Computed values

BaSbO3 (C2/m) by PET-OMat-S (machine-learned potential) → volume 16 A^3/atom
In5N2As2Sb (Cm) by PBEsol → N(E) within ~0.2 eV of EF 0.133 states/eV per atom
Cr3TiC2N2 (C2/m) by r2SCAN → ρ_calc 6.158 g cm⁻³, mean nearest-neighbour distance 2.035 angstrom, lattice parameter along the a axis 11.38 angstrom, b lattice parameter 2.776 angstrom, unit-cell parameter c 4.811 angstrom, conventional unit cell angle β 114.7 °
SnCuNi2 (P4/mmm), cell parameters taken from Pd2CuSn by r2SCAN → elastic tensor component C13 43.58 GPa, elastic tensor component C33 101.8 GPa, elastic tensor component C44 35.98 GPa, max. atomic spin moment ms 0.000 μ_B, Voigt-Reuss-Hill Poisson ratio ν_VRH 0.270, aggregate compressional wave velocity VP 3.646 km s⁻¹
NiTa3 (Pm-3n), cell parameters taken from Ta3Pd by WC → magnetic moment per atom 0.0 μB per atom
Cu2Nb (P6/mmm) by TPSS → volume 14 A^3/atom
NiPd2CoGe8 (C2) by HSE06 (remark: doubtful: it includes the strain energy of another functional's geometry) → E_form -0.1 eV per atom
kotulskite (palladium monotelluride) (P6_3/mmc), strained +2.25% in shear between [1-100] and [0001] by HSE06 → N(E) within ~0.2 eV of EF 0.359 states/eV per atom, ⟨vF⟩ 7.186 10⁵ m/s
NaHTe (P2_1/m) by r2SCAN → bulk modulus B0 16 GPa
HfCu2Sr2Se5 (C2/m) by PBEsol → volume 22 A^3/atom
NiPt7 (Fm-3m), -1% uniaxial deformation along [111] by EAM (force field) → strain-induced change in total energy 1.178 meV/atom, uniaxial stress (tension positive) -2.612 GPa
pyrite iridium oxide, at p = 10 GPa by MS-PBEl → volume 10 A^3/atom; vs experimental value: IrO2 (P42/mnm) at ambient pressure: volume = 10.68 Å³/atom (diffraction)
GaAl2Cr6B6 (C2/m) by PET-MAD-S 1.6 (machine-learned potential) → volume 9 A^3/atom
Al7Co2Mn2 (C2/m) by r2SCAN → magnetic moment per atom 0.6 μB per atom
ScTeCl (Pmmn) by HSE06+D3 → bulk modulus B0 23 GPa
Sr2CaRuO6 (I4/m) by HSE12s (remark: doubtful) → calculated energy gap 0.9 eV